First-principles data

DFT (PBE) gives Zn4S3Se (P3m1) a cell volume per atom of 21.1 Å³/atom.
PET-OMat-S (machine-learned potential) gives trigonal ordered Hg<sub>0.5</sub>Zn<sub>0.5</sub>O (P3m1) (P = 10 GPa) a cell volume per atom of 13.7 Å³/atom.
PET-OMat-S (machine-learned potential) gives cubic Li3Bi (Fm-3m) (-2.25% uniaxial strain along [111]) (remark: without LO-TO splitting) a maximum zone-center phonon frequency (no LO-TO splitting) of 338 1/cm.
MACE-MPA-0 (machine-learned potential) predicts that beta-cobalt metal has a modulus of rigidity (Hill average) of 105.5 GPa, an E<sub>VRH</sub> of 270.4 GPa, a single-crystal elastic constant C11 of 292.7 GPa, a single-crystal elastic constant C12 of 162.9 GPa, a single-crystal elastic constant C44 of 146.1 GPa and a ν (Hill average) of 0.281. In the lab, Co (Fm-3m) shows a Young's modulus of 199.7 GPa (β (fcc), 298 K), a C11 of 225 GPa (298 K), a C12 of 160 GPa (298 K), a C44 of 92 GPa (298 K) and a Poisson's ratio of 0.337 (β (fcc), 298 K). In the lab, Co (hcp (A3), P63/mmc) shows a shear modulus of 79.92 GPa.